Computed values

## CaFHO [P213], gap: G0W0
the Bethe-Salpeter equation (on r²SCAN's bands) results
BSE binding energy of the lowest singlet exciton: 1.131 eV
energy offset ΔE of the lowest optically bright exciton from the lowest singlet state: 0.000 meV
energy of the first non-dark singlet exciton relative to the lowest singlet: 0.000 meV
total oscillator strength f_tot of the first bright exciton: 4.41 per nm³
f_osc (first bright exciton, optimal polarization): 4.4 per nm³
ΔEST: 204.1 meV

## 3R-GaSe
r²SCAN+rVV10 results
volume per atom: 24.5 A^3/atom
experiment: GaSe (P63/mmc): volume 24.13 Å³/atom (diffraction)

## F3Mn [C2/c]
r²SCAN+U results
ΔEf: -2.77 eV per atom
experiment: formation enthalpy -261 kcal/mol (298.15 K)

## Br2CY2 [P-3m1]
r²SCAN+rVV10, averaged at 300 K results
mean hole effective mass mh*: 2.08 m₀